Simulation summary

HSE06@PBE predicts that Ge<sub>2</sub>SiN<sub>4</sub> (#11) has a theoretical VBM–CBM gap of 4.25 eV.
PBE+D3(BJ) gives Zr<sub>2</sub>Pt<sub>3</sub>Se<sub>10</sub> (zirconium platinum selenide) (#164) a theoretical VBM–CBM gap of 0.00 eV.
PBE0@PBE predicts that InGaPAs (#160) (-1.5% biaxial strain parallel to (0001)) has a theoretical VBM–CBM gap of 1.56 eV.
Experiment gives unstrained MgGeO3 (Pbca) an optical gap of 5.68 eV (polycrystal, 295 K, diffuse reflectance). TASK predicts that MgGeO<sub>3</sub> (#12) (+2% biaxial strain parallel to (001)) has a theoretical VBM–CBM gap of 4.38 eV.
HSE06@PBE gives SnGeSe<sub>2</sub> (#26) a theoretical VBM–CBM gap of 0.99 eV.
WC gives a free-standing 2D crystal of P a theoretical VBM–CBM gap of 0.71 eV.
Experiment gives unstrained Ag2Ta4O11 (R-3c) a band gap of 3.9 eV (powder). DFT-HSE06 gives Ag<sub>2</sub>Ta<sub>4</sub>O<sub>11</sub> (silver tantalum oxide) (#167) (with the lattice vectors of Na<sub>2</sub>Ta<sub>4</sub>O<sub>11</sub>) a theoretical VBM–CBM gap of 4.10 eV.
LAK predicts that PdCo2NiSi8 (C2/m) has a theoretical VBM–CBM gap of 0.00 eV.
RPBE predicts that ScTaO<sub>4</sub> (scandium tantalum oxide) (#119) has a theoretical VBM–CBM gap of 2.85 eV.
In experiments on unstrained MgO (Fm-3m), the band gap is 7.7 eV (direct, optical). DFT-PBEsol predicts that MgO (magnesium oxide) (#136) (-2% [001] uniaxial strain) has a theoretical VBM–CBM gap of 3.42 eV.
DFT-HSE06 gives ScInGa<sub>2</sub>S<sub>6</sub> (scandium indium gallium sulfide) (#164) (remark: doubtful: the result may owe much to the strain of another method's geometry) a theoretical VBM–CBM gap of 0.93 eV.
DFT-HSE06 predicts that YLaSiGeO<sub>7</sub> (#1) has a theoretical VBM–CBM gap of 6.13 eV.
PBE0 gives LaScAl2O6 (Imm2) a theoretical VBM–CBM gap of 6.25 eV.
DFT-PBEsol predicts that Zr<sub>2</sub>Ti<sub>2</sub>Pt<sub>3</sub>Si<sub>5</sub> (zirconium titanium platinum silicide) (#5) (with the lattice vectors of Zr<sub>2</sub>Ti<sub>2</sub>Ge<sub>3</sub>Si<sub>5</sub>) has a theoretical VBM–CBM gap of 0.00 eV.
HSE06@PBE gives Zn<sub>3</sub>S<sub>2</sub>Se (#156) (+1.2% biaxial strain parallel to (11-20)) a theoretical VBM–CBM gap of 2.28 eV.
When unstrained LaAlO3 (amorphous) is measured, the band gap is 5.6 eV. DFT-PBE gives cubic perovskite LaAlO<sub>3</sub> (+1.2% biaxial strain parallel to (111)) a theoretical VBM–CBM gap of 3.47 eV.